Calculations on AgIn2MoS2 in P-6m2 with r2SCAN+rVV10 yield a volume of 20.8 Å³ per atom.
Calculations on GaAl(BO3)2 in R-3 with HSE06 hybrid DFT yield a volume of 8.2 Å³ per atom.
With r2SCAN meta-GGA, we obtain for HfPdGe in F-43m a density of 10.46 g/cm³, an energy above competing phases of 82 meV/atom and a cohesive energy of 5.56 eV/atom.
Calculations on a (010)-oriented NaInSb4 surface in F222 with r2SCAN+rVV10 yield an ionization energy of 3.57 eV.
Calculations on Zr5Pb3 in P63/mcm with r2SCAN meta-GGA yield a volume of 23.6 Å³ per atom. Measurements on it find a volume of 23.04 Å³/atom (diffraction).
Calculations on Sc17CO6N10 in C2/m with r2SCAN meta-GGA yield a width of the clear window above the lowest plasmon of 0.05 eV, a width of the hyperbolic range of photon energy of 0.00 eV, a chroma C* of 21, a lightness L* of 36, a redness a* of 17 and a yellowness b* of -14.
With strained cells' stresses (r2SCAN), we obtain for BeCdGe2P4 in I-4 a longitudinal modulus, as AMSET was given it of 150 GPa.
With r2SCAN+rVV10, we obtain for CuIn3P2Te2 in P-4m2 a computed band gap of 0.31 eV.
With r2SCAN meta-GGA, we obtain for Hg2WO5 in P1 a density of 7.18 g/cm³, an energy above competing phases of 83 meV/atom and a cohesive energy of 4.19 eV/atom.
With r2SCAN meta-GGA, we obtain for a (001)-oriented Mg2HfIr2Ag surface in P4/mmm a surface energy of 0.97 J/m².
With HSE06 hybrid DFT, we obtain for BaCu2O4 in Cmmm (temperature: 300) a lattice thermal conductivity in its best direction at 300 K by the Boltzmann equation in HSE06 of 31.12 W/(m K), a mean lattice thermal conductivity with one isotope of each element at 300 K by the Boltzmann equation in HSE06 of 13.54 W/(m K), a share of the heat-carrying phonons' scattering that is by four-phonon collisions at 300 K by the Boltzmann equation in HSE06 of 9.9 %, a free path beyond which half of the heat is carried at 300 K by the Boltzmann equation in HSE06 of 14.8 nm, a lattice thermal conductivity along a at 300 K by the Boltzmann equation in HSE06 of 31.12 W/(m K) and a lattice thermal conductivity along b at 300 K by the Boltzmann equation in HSE06 of 3.81 W/(m K).
With Boltzmann equation in r2SCAN, we obtain for TlCu3S2 in P-3m1 (temperature: 300) a mean lattice thermal conductivity at 300 K by the Boltzmann equation in r2SCAN of 0.83 W/(m K), a lattice thermal conductivity in its worst direction at 300 K by the Boltzmann equation in r2SCAN of 0.44 W/(m K), a ratio of the best direction's lattice thermal conductivity to the worst's at 300 K by the Boltzmann equation in r2SCAN of 2.33, a mean width of the phonons, as a share of their frequency, at 300 K by the Boltzmann equation in r2SCAN of 5.47 % and a share of the lattice thermal conductivity that is tunnelling between modes at 300 K by the Boltzmann equation in r2SCAN of 17.93 %.
With r2SCAN meta-GGA, we obtain for MoCrP4 in Cm a bulk modulus of 180 GPa.
Calculations on a (11-20)-oriented Cu3Se4 surface in R-3m with r2SCAN+rVV10 yield a surface energy of 0.46 J/m².
Calculations on Se8S in C2 with HSE06 hybrid DFT yield a computed band gap of 1.99 eV.
Calculations on Ti9O2N4 in P-3c1 with r2SCAN meta-GGA yield a computed band gap of 0.00 eV.